{"formula": "hafnium germanate (HfGeO4)", "sg": "Cmmm", "xc": "PET-MAD-S 1.6 (machine-learned potential)", "atomic volume [Å³ per atom]": 11, "measured": "HfGeO4 (I41/a): volume = 10.34 Å³/atom (diffraction)"}
{"formula": "Au2PTe3I2", "sg": "Pm", "case": "+1% biaxial strain in the (001) plane", "xc": "DFT (PBE)", "a [Å]": 4.629, "lattice parameter b [Å]": 4.109, "c [Å]": 13.00, "D_calc [g/cc]": 7.131, "mean NN distance [Å]": 2.821, "distance from tellurium to the closest atom in its first coordination shell [Å]": 2.538}